Simulation summary

RhIn2 (space group P4/mmm), on the lattice of CoIn2
functional: PET-OMat-S (machine-learned potential)
frequency of the lowest Γ-point optical mode (negative values denote imaginary frequencies): 96.85 cm^-1

Lu2NO (space group R-3m)
functional: r²SCAN
ρ: 12.19 g/cm³
average nearest-neighbour interatomic distance: 2.331 Å
a-axis lattice constant: 3.316 Å
cell parameter along the c axis: 16.31 Å
mean distance between the lutetium site and the 6 closest atoms: 2.348 Å

ordered SrZnInAl1.5Ga0.5 (space group C2)
functional: PET-OMat-S (machine-learned potential)
remark: without LO-TO splitting
highest optical phonon frequency at Γ: 302 cm^-1

TiTaNbAl (space group F-43m)
functional: LDA
frequency of the lowest Γ-point optical mode (negative values denote imaginary frequencies): 138.3 cm^-1

Pb4CdSe2Te3 (space group R3m)
functional: r²SCAN
directionally averaged hole effective mass (harmonic mean): 0.247 mₑ

Ti4InGeN2 (space group P-6m2)
functional: r²SCAN
formation energy from the elements: -1.26 eV per atom

BaCdCO3F2 (space group P63/m), on the lattice of BaZnCO3F2
functional: r²SCAN
frequency of the lowest Γ-point optical mode (negative values denote imaginary frequencies): 71.75 cm^-1
average high-frequency dielectric constant: 2.947
static refractive index n(0) averaged over directions: 1.717
extraordinary minus ordinary refractive index: -0.106

chalcopyrite CuInS2 (space group I-42d)
functional: HSE06
calculated electronic band gap: 1.23 eV
lab value: band gap 1.5 eV (tetragonal, direct)

ordered KAl0.5In0.5Te2 (space group I-42m)
functional: BEEF-vdW
frequency of the lowest Γ-point optical mode (negative values denote imaginary frequencies): 53.50 cm^-1

CoMn (space group Pm-3m)
functional: PET-OMat-S (machine-learned potential)
remark: without LO-TO splitting
highest optical phonon frequency at Γ: 264 cm^-1

ordered Zr0.5Ti0.5Br4 (space group P2), on the lattice of HfZrBr8
functional: HSE06+BSE
exciton binding energy (lowest direct state): 1.822 eV
lowest optically allowed excitonic transition energy: 2.093 eV

YLaAl2Si2 (space group P-3m1)
functional: HSE06
V/N: 21.4 Å³ per atom

MgAu2ZnAl (space group P3m1)
functional: r²SCAN
frequency of the lowest Γ-point optical mode (negative values denote imaginary frequencies): 71.59 cm^-1

Li2GaBS4 (space group I-4)
functional: HSE12s+SOC
calculated minimum direct band gap: 4.034 eV

ScVO4 (scandium vanadate) (space group Cmcm)
functional: TM
V/N: 13.0 Å³ per atom
lab value: ScVO4 (I41/amd): volume 11.79 Å³/atom (296 K, diffraction)

LiLuC2O6 (space group R-3)
functional: PBEsol
Debye temperature from elastic constants: 396.3 K

LaNiSi (space group I41md)
functional: r²SCAN
V/N: 20.4 Å³ per atom

BaSrLaHfO6 (space group Cm)
functional: PBEsol
V/N: 15.8 Å³ per atom

ordered Cs0.25Rb0.75Cl2 (space group Cm), on the lattice of CsRb3Br8
functional: LDA
calculated minimum direct band gap: 2.412 eV

InGaAlAs3 (space group P3m1)
functional: N12
V/N: 24.2 Å³ per atom

Ta2VRu3Co3Pt3 (space group P-1)
functional: r2SCAN+rVV10
V/N: 13.5 Å³ per atom

NbVN (space group P4/nmm)
functional: HSE06
density of states within about 0.2 eV of the Fermi energy: 0.305 states/eV per atom
VRH shear modulus G: 159.4 GPa
VRH-averaged elastic modulus E: 405.8 GPa
elastic stiffness constant C11: 526.5 GPa
elastic stiffness constant C12: 218.7 GPa
elastic stiffness constant C13: 178.2 GPa

ordered Ba0.25Sr0.75HN (space group Imm2)
functional: DD-RSH-CAM
calculated electronic band gap: 3.24 eV

W2NbRu2Cu (space group P4mm)
functional: r²SCAN
remark: doubtful
intraband plasma frequency ωp (E ∥ c): 4.427 eV
ρλ product along [001]: 16.16 10⁻¹⁶ Ω m²